When Ti3SnO8 in P2 is calculated with r2SCAN, the r2SCAN phonon thermal conductivity in the a direction at room temperature from Boltzmann transport theory is 8.16 W m⁻¹ K⁻¹, the b-axis κ_l at room temperature obtained by solving the BTE with the r²SCAN functional is 5.64 W m⁻¹ K⁻¹, the lattice contribution to the c-axis thermal conductivity at room temperature from Boltzmann transport theory at the r2SCAN level is 9.50 W m⁻¹ K⁻¹, the Λ at κ_cum/κ_L = 0.5 (r2SCAN phonon BTE, 300 K) is 39.5 nm, the isotropic average of the lattice thermal conductivity tensor at room temperature without isotopic disorder (phonon Boltzmann equation, r2SCAN meta-GGA) is 7.83 W m⁻¹ K⁻¹ and the four-phonon scattering fraction for heat-carrying modes at room temperature from the Boltzmann transport equation with r2SCAN is 4.5 %.
When SrCaSi in Pnma is calculated with HSE06, the κ_L along a at room temperature (HSE06, BTE) is 2.31 W m⁻¹ K⁻¹, the κ_L along b at room temperature (BTE, HSE06) is 2.49 W m⁻¹ K⁻¹, the c-axis lattice thermal conductivity at room temperature from the Boltzmann transport equation with HSE06 is 2.43 W m⁻¹ K⁻¹, the phonon MFP at 50% of cumulative κ_L at room temperature from the HSE06 Boltzmann transport equation is 29.3 nm, the κ_L,avg (300 K, isotopically pure, BTE, HSE06) is 2.43 W m⁻¹ K⁻¹ and the 4-phonon to total scattering rate ratio τ_4ph⁻¹/τ_tot⁻¹ for heat-carrying modes at room temperature (HSE06) is 8.6 %.
We ran r2SCAN on the (11-1) surface of Ag2Ga2Te3Se in C2 and found that its γ_surf is 0.29 J/m^2.
When pyrochlore Sm2Ti2O7 is calculated with PBEsol, the bulk modulus B_0 is 199 GPa. Measurements on it find a bulk modulus of 185.4 GPa (pyrochlore, single crystal, single-crystal high-pressure XRD).
We ran r2SCAN+rVV10 on CaCu2O4 in I4_1/a and found that its bulk modulus B_0 is 137 GPa.
We ran r2SCAN+U on spiroffite-type Co2Te3O8 and found that its mean atomic volume is 14.7 Å³ per atom.
We ran r2SCAN on the (100) surface of FeBe3 in Pm-3m and found that its γ_surf is 2.78 J/m^2.
When Mg4NiIn in P4/mmm is calculated with r2SCAN, the mean atomic volume is 19.5 Å³ per atom.
When Sc2AsTe in R-3m is calculated with r2SCAN+rVV10, the G-modulus is 53 GPa and the elastic modulus (E) is 131 GPa.
We ran r2SCAN on wurtzite AlN in P63mc and found that its total (electronic + ionic) dielectric constant is 8.2. Measurements on it find a static permittivity of 8.5 (wurtzite, 300 K).
When dehydroxylated pyrophyllite (Al2Si4O11) is calculated with r2SCAN+rVV10, the lattice thermal conductivity along the most conductive direction at room temperature (BTE, r2SCAN) is 12.13 W m⁻¹ K⁻¹.
We ran r2SCAN on HfMoN2 in P6_3/mmc and found that its formation energy is -0.87 eV atom⁻¹.
We ran r2SCAN on the (110) surface of Ag2Ga2Te3S in C2 and found that its γ_surf is 0.29 J/m^2.
We ran r2SCAN+rVV10 on Cu2HgGeTe2Se2 in C2 and found that its mean atomic volume is 25.4 Å³ per atom.
When the (101) surface of Ba3TiO5 in I4/mcm is calculated with r2SCAN, the γ_surf is 0.69 J/m^2.
We ran r2SCAN on NiAl2 in I4/mmm and found that its mean atomic volume is 14.9 Å³ per atom.
We ran HSE06 on monoclinic wolframite ScNbO4 and found that its theoretical band gap E_g is 5.13 eV. As measured, ScNbO4 (P2/c) has a band gap of 4.8 eV (monoclinic wolframite-type, powder, UV-vis diffuse reflectance).
When NaV3O7 in Pmmn is calculated with HSE06, the magnetic moment per atom is 0.00 Bohr magnetons per atom.
When HfZr2N4 in Cmcm is calculated with HSE06 with spin-orbit coupling, the theoretical band gap E_g is 0.70 eV.
We ran Boltzmann equation in r2SCAN on Ge3P4 in I-42m (temperature: 300) and found that its average κ_L at room temperature (BTE, r2SCAN) is 21.21 W m⁻¹ K⁻¹, its lattice contribution to the thermal conductivity along the least conducting axis at room temperature, calculated by solving the BTE with the r²SCAN functional is 20.81 W m⁻¹ K⁻¹, its lattice thermal conductivity anisotropy ratio κ_max/κ_min at room temperature (BTE, r2SCAN) is 1.06, its average phonon broadening relative to mode frequency at room temperature from the BTE with the r2SCAN functional is 0.33 % and its off-diagonal share of the lattice thermal conductivity at room temperature from r2SCAN Boltzmann transport is 0.35 %.
We ran r2SCAN+rVV10 on antifluorite K2Te and found that its lowest Γ-point optical vibrational wavenumber is 112 cm^-1, its ω_max(Γ) with LO–TO splitting is 144 cm^-1 and its dielectric factor 1/ε∞ − 1/ε0 in the Fröhlich coupling is 0.1237.
We ran r2SCAN on BaV2O6 in Pbcn and found that its mass density is 4.62 g/cc, its formation energy with respect to competing phases is 51 meV atom⁻¹ and its atomization energy per atom is 5.95 eV atom⁻¹.
We ran derived from HSE06, and from the Bethe-Salpeter equation (on r2SCAN's bands, from G0W0's gap), with any spin-orbit correction on Sr2SnO4 in Cmce and found that its first bright exciton energy with spin-orbit correction is 5.18 eV.
When Ba7Mo4O19 in C2/m is calculated with r2SCANh, the magnetic moment per atom is 0.00 Bohr magnetons per atom.